Calculated properties

Ag2CdGeSe4 (P1, #1)
functional: PET-OMat-S (machine-learned potential)
average volume per atom: 27.4 Å3/atom

As (Pm-3m)
functional: PBE
average volume per atom: 20.4 Å3/atom
observed: As (R-3m): volume 21.52 Å³/atom (299 K, diffraction)

strontium copper tellurate (I4/m, #87)
functional: MACE-MPA-0 (machine-learned potential)
average volume per atom: 13.1 Å3/atom
observed: volume 12.49 Å³/atom (diffraction)

BaAgAs (P63/mmc), +3% biaxial strain in the (10-10) plane
functional: MACE-MPA-0 (machine-learned potential)
average volume per atom: 29.6 Å3/atom
observed: unstrained BaAgAs (P63/mmc): volume 27.32 Å³/atom (diffraction)

ordered W0.5Mo0.5N (P3m1, #156), -1% biaxial strain in the (10-10) plane
functional: PET-OMAD-S (machine-learned potential)
average volume per atom: 9.8 Å3/atom

GeSi2O6 (C222, #21), -0.5% biaxial strain in the (001) plane
functional: PBE
average volume per atom: 14.8 Å3/atom

AgAu3Se2 (R-3m, #166)
functional: PET-MAD-S 1.6 (machine-learned potential)
average volume per atom: 20.9 Å3/atom

cubic perovskite lead metastannate, -1% uniaxial strain along [001]
functional: CHGNet 0.3.0 (machine-learned potential)
average volume per atom: 14.0 Å3/atom
observed: unstrained PbSnO3 (Fd-3m): volume 15.39 Å³/atom (diffraction)

ordered AlSe0.75S0.25 (P3m1, #156), -3% biaxial strain in the (0001) plane
functional: PBE+D3(BJ)
average volume per atom: 22.6 Å3/atom

Pd2Pt3Ni3 (Pmmm)
functional: PBEsol
average volume per atom: 13.3 Å3/atom

TaNbVN3 (P3m1, #156), at 2 GPa
functional: SevenNet-l3i5 (machine-learned potential)
average volume per atom: 10.0 Å3/atom

Mg7La (P4/mmm, #123)
functional: SevenNet-l3i5 (machine-learned potential)
average volume per atom: 25.5 Å3/atom

TiAgAl2 (P3m1)
functional: SevenNet-l3i5 (machine-learned potential)
average volume per atom: 17.1 Å3/atom

Co3PdCu2 (P3m1, #156)
functional: PBE
average volume per atom: 12.2 Å3/atom

LaYO3 (P-3m1), -0.5% biaxial strain in the (10-10) plane
functional: r2SCAN
average volume per atom: 14.9 Å3/atom

CsKCl2 (R-3m)
functional: MS2
average volume per atom: 36.6 Å3/atom

MgSb2O6 (P42/mnm)
functional: r2SCAN
average volume per atom: 11.2 Å3/atom
observed: volume 10.97 Å³/atom (diffraction)

BaCd2S3 (Cmmm, #65)
functional: PBEsol
average volume per atom: 27.0 Å3/atom

PdNiGe2 (Pmc21), -2.25% uniaxial strain along [010]
functional: SevenNet-l3i5 (machine-learned potential)
average volume per atom: 15.0 Å3/atom

Ni2MnGa (I4/mmm)
functional: MACE-MPA-0 (machine-learned potential)
average volume per atom: 12.2 Å3/atom

MgCl2 (P42/mnm)
functional: SCAN
average volume per atom: 21.5 Å3/atom
observed: MgCl2 (P-3m1): volume 22.68 Å³/atom (diffraction)

ordered In0.5Al0.5P (R-3m, #166)
functional: MACE-MPA-0 (machine-learned potential)
average volume per atom: 18.6 Å3/atom

ordered W0.5Mo0.5O3 (P4/n, #85)
functional: SevenNet-l3i5 (machine-learned potential)
average volume per atom: 14.4 Å3/atom

NaI (Fm-3m), +1.2% biaxial strain in the (001) plane
functional: LDA
average volume per atom: 31.4 Å3/atom
observed: unstrained NaI (Fm-3m): volume 33.90 Å³/atom (diffraction)